First-principles data

monoclinic WSnS₂Te₂ (Cm, No. 8), two-dimensional crystal, 1 ML by HSE12s → computed bandgap energy 0.0 eV
Al5As3Sb2 (R3m), (11-20) surface, 6.2 Å film by HSE06 → computed bandgap energy 0.7 eV
hexagonal Ti₂Co₃Ge (P6₃/mmc, No. 194), (10-10)-oriented surface, 8.3 Å thick layer by r²SCAN → computed bandgap energy 0.0 eV
CaNiAl, (010) film, about 8 Å thick (on the ordered crystal's own axes), with Pd for the outermost Ni by r²SCAN → computed bandgap energy 0.0 eV
tetragonal CrWB₂ (I4₁md, No. 109) by LAK → computed bandgap energy 0.0 eV
tetragonal ordered AlP₀.₅As₀.₅ (I-42d, No. 122), (110)-oriented surface, 5.9 Å thick layer by HISS → computed bandgap energy 1.2 eV
Ti2PtNiAl2 (P-6m2), (11-20) surface, 8.7 Å film by HISS → computed bandgap energy 0.0 eV
Bi2Se2Te (R3m) by HISS → computed bandgap energy 1.0 eV [measured: Bi2Se2Te (alloy, R-3m): band gap 0.25 eV (ARPES at 10-80 K)]
Hf2Ni3CuAl2 (P3m1) by HSE06 → computed bandgap energy 0.0 eV
tetragonal Hf₂Zr₂NbN₅ (I4mm, No. 107), (110)-oriented surface, 6.7 Å thick layer by r²SCAN+SOC → computed bandgap energy 0.0 eV
monoclinic IrPdSi₂ (P2₁/m, No. 11), (010)-oriented surface, 5.3 Å thick layer by HSE06 → computed bandgap energy 0.0 eV
monoclinic Zr₄Pd₃PtSnGeSi₂ (Cm, No. 8) by r²SCAN0 → computed bandgap energy 1.6 eV
rhombohedral Sc₄Rh₂NiGa (R-3m, No. 166), (10-10)-oriented surface, 5.2 Å thick layer by r²SCAN → computed bandgap energy 0.0 eV
triclinic ordered Mg₀.₁Zn₀.₄Cd₀.₁Hg₀.₄Se₀.₄Te₀.₆ (P1, No. 1) by HSE06 → computed bandgap energy 1.1 eV
MgCd2STe2 (Cm), (010) surface, 8.8 Å film by HISS+SOC → computed bandgap energy 2.9 eV
trigonal Tl₂GeF₆ (thallium hexafluorogermanate) (P-3m1, No. 164), (11-20)-oriented surface, 11.6 Å thick layer by HSE06 → computed bandgap energy 5.9 eV
La5Ir2Zn5 (C2/m), (100) surface, 11.5 Å film by BLYP → computed bandgap energy 0.0 eV
LiCu2TaSe3S (Cm) by HSE06 → computed bandgap energy 2.6 eV
orthorhombic Ag₅Cu₄ (Fmm2, No. 42) by r²SCAN → computed bandgap energy 0.0 eV
rhombohedral ordered In₀.₅GaAl₀.₅O₃ (R-3, No. 148), (11-20)-oriented surface, 10.3 Å thick layer by PBEsol → computed bandgap energy 2.2 eV
monoclinic Ge₂BiSb₃Te₈ (Cm, No. 8) by r²SCAN+rVV10 → computed bandgap energy 0.3 eV
orthorhombic La₃CeCo₂Ni₂N₂ (Fmmm, No. 69) by r²SCAN → computed bandgap energy 0.0 eV
ScPt, (110) slab, ≈14 Å thick, Pt → Ni substitution at the outermost Pt sites by HSE06 → computed bandgap energy 0.0 eV
ordered CaGa₁.₅Al₀.₅, (010) slab, ~9 Å thick, indexed on the ordered crystal's axes, outermost Al replaced by In by r²SCAN → computed bandgap energy 0.0 eV